HSE06 hybrid DFT run on hexagonal WSSe (P6̄m2), +0.5% biaxial strain in the (0001) plane finished: computed energy band gap = 1.04 eV; vs measured: WSSe (P3m1): optical gap = 1.84 eV (film, 1 layer, photoluminescence band centre)
HSE12 run on tetragonal SbO₂ (I4₁/amd) finished: computed energy band gap = 0.00 eV; vs measured: SbO2 (phase not stated): optical gap = 2.95 eV (UV spectroscopy)
HSE06 hybrid DFT run on Zr4MoGa3 (I4/mcm) finished: computed energy band gap = 0.00 eV
r2SCAN meta-GGA run on SrCoPdO6 (P312), on the lattice of SrRhPdO6 finished: computed energy band gap = 0.00 eV
rVV10 run on monoclinic C₅H₁₀N₂O₅ (C2/c) finished: computed energy band gap = 4.62 eV
r2SCAN meta-GGA run on monoclinic PtHfSr₂O₆ (C2/m), at 10 GPa finished: computed energy band gap = 2.27 eV
HSE06 hybrid DFT run on orthorhombic HfBa₂STe₂Se (Immm) finished: computed energy band gap = 0.84 eV
DFT-LDA run on tetragonal Mo₂W₂RuTa (I4/mmm), on the lattice of TaTiW2Mo2 finished: computed energy band gap = 0.00 eV
DFT (PBEsol) run on rhombohedral Rh₄FeSi₂ (R3̄m) finished: computed energy band gap = 0.00 eV
HSE06 hybrid DFT run on triclinic KPH (P1) finished: computed energy band gap = 2.80 eV
AM05 run on TiNb2Mo3 (Cmmm), +1.5% biaxial strain in the (010) plane finished: computed energy band gap = 0.00 eV
PBEsol+DMFT run on orthorhombic Cd₅Ru₆P (Immm) finished: computed energy band gap = 0.00 eV
HSE06 hybrid DFT run on B2 PuSb finished: computed energy band gap = 0.00 eV
TASK run on C6H4F4Br2Bi2 (P-1) finished: computed energy band gap = 1.43 eV
HISS run on Ti2Cu3 (I4/mmm), -0.5% biaxial strain in the (001) plane finished: computed energy band gap = 0.00 eV
DFT (PBEsol) run on WV3P4 (Pm) finished: computed energy band gap = 0.00 eV
DFT (PBEsol) run on orthorhombic Au₃Y₂Si (Pmm2), +1% biaxial strain in the (100) plane finished: computed energy band gap = 0.00 eV
HSE06 hybrid DFT run on BaGe3O4 (P-62c), +2.4% biaxial strain in the (10-10) plane finished: computed energy band gap = 3.21 eV
DFT (PBEsol) run on tetragonal Ni₂Pt₂Pd₃Mn₃ (P4mm) finished: computed energy band gap = 0.00 eV
DFT (PBEsol) run on orthorhombic InSb (Cmcm), +1% biaxial strain in the (100) plane finished: computed energy band gap = 0.00 eV; vs measured: unstrained InSb (cubic, F-43m): band gap = 0.18 eV (300 K)
HSE03 run on Zn2Pd6B (Fm-3m), on the lattice of Mg2Pd6B finished: computed energy band gap = 0.00 eV
SOGGA11 run on orthorhombic MoHf₁₁ (Immm) finished: computed energy band gap = 0.00 eV
rSCAN run on rhombohedral AgNiSrSi (R3m) finished: computed energy band gap = 0.00 eV
r2SCAN meta-GGA run on tetragonal Al₄Ba (I4/mmm), -0.75% biaxial strain in the (001) plane finished: computed energy band gap = 0.00 eV
PBE0 run on wurtzite MgS finished: computed energy band gap = 5.22 eV
r2SCAN meta-GGA run on orthorhombic In₂CrSe₂S₂ (Imma), spins alternating (110) planes finished: computed energy band gap = 0.00 eV
HISS run on rhombohedral YLaSbP (R3m) finished: computed energy band gap = 0.00 eV
HISS run on trigonal V₇PdGe₄ (P3̄m1) finished: computed energy band gap = 0.00 eV
HSE06 hybrid DFT run on monoclinic Au₉CuAg₂ (C2/m), +0.75% biaxial strain in the (100) plane finished: computed energy band gap = 0.00 eV
HSE06 hybrid DFT run on tetragonal GaZnFe₂ (I4/mmm) finished: computed energy band gap = 0.00 eV
optB86b-vdW+U run on triclinic C₁₀HgMn₂O₁₀ (P1̄), +4.5% biaxial strain in the (010) plane finished: computed energy band gap = 2.77 eV
HSE06+D3 run on monoclinic C₆I₆ (P2₁/c), -1.5% biaxial strain in the (001) plane finished: computed energy band gap = 2.06 eV